DFT results

AlB3As4 [Pmm2] was studied in GFN1-xTB (tight binding) (remark: doubtful: it relaxed to a cell whose proportions differ from the given one's by over 8%), where its volume per atom equals 18 A^3/atom.
Within PBEsol, niobium diselenide [Pa-3] (at 3 GPa) is found to have a volume per atom of 21 A^3/atom. Experimentally, NbSe2 (P-6m2) at ambient pressure has a volume of 22.24 Å³/atom (diffraction).
Within MACE-MPA-0 (machine-learned potential), TaNb3AsP3 [Pmm2] ([100] axis strained uniaxially by -0.75%) is found to have a volume per atom of 16 A^3/atom.
Within GFN1-xTB (tight binding), GeC3Si6 [Cm] ((001) biaxial strain, ε = -1%) is found to have a volume per atom of 15 A^3/atom.
W2TeO9 [Cmmm] ([100] axis strained uniaxially by -1.2%) was studied in PBE, where its volume per atom equals 15 A^3/atom.
AlGaB4N6 [Pm] ((001) biaxial strain, ε = -2%) was studied in CHGNet 0.3.0 (machine-learned potential), where its volume per atom equals 7 A^3/atom.
Within GFN1-xTB (tight binding), In3PAs2 [P63mc] is found to have a volume per atom of 28 A^3/atom.
Within rVV10, thallium lead iodide [Pm-3m] (at 6 GPa) is found to have a volume per atom of 41 A^3/atom. Measurements on TlPbI3 (Cmcm) at ambient pressure find a volume of 40.81 Å³/atom (diffraction).
Within MACE-MPA-0 (machine-learned potential), barium lead ruthenium oxide (BaPbRu2O6) [Imm2] is found to have a volume per atom of 13 A^3/atom.
Within SevenNet-l3i5 (machine-learned potential), indium lithium oxide (InLiO) [P4/mmm] is found to have a volume per atom of 13 A^3/atom.
Hg4Se3Te [Pmm2] was studied in PET-MAD-S 1.6 (machine-learned potential), where its volume per atom equals 31 A^3/atom.
WSeTe [P-3m1] was studied in rev-vdW-DF2, where its volume per atom equals 23 A^3/atom.
Within PBE, face-centered cubic molybdenum is found to have a volume per atom of 16 A^3/atom. As measured, Mo (Im-3m) has a volume of 15.59 Å³/atom (diffraction).
Li3Cu intermetallic [Pm-3m] was studied in WC, where its volume per atom equals 15 A^3/atom.
Mn6InSn intermetallic [P-6m2] was studied in PET-OMat-S (machine-learned potential) (remark: not the ground state), where its volume per atom equals 14 A^3/atom.
Within PBEsol, CsAlSeTe [Fmmm] is found to have a volume per atom of 33 A^3/atom.